First-principles data

When BaZrO3 (Pm-3m) is measured, the formation enthalpy is -1780 kJ/mol (cubic perovskite, powder, 298.15 K, emf third-law analysis combined with binary oxide data). cubic BaZrO3 in Pm-3m was studied in r2SCAN+rVV10, where its heat of formation equals -3.67 eV atom⁻¹.
In the lab, GaN (P63mc) shows a formation enthalpy of -100 kJ/mol. wurtzite GaN in P63mc was studied in DFT (PBEsol), where its heat of formation equals -0.59 eV atom⁻¹.
Within r2SCAN meta-GGA, Ti2TcCo in Fm-3m, #225 is found to have a heat of formation of -0.51 eV atom⁻¹.
Within r2SCAN+rVV10, Sn3WO6 in C2/c, #15 is found to have a heat of formation of -1.67 eV atom⁻¹.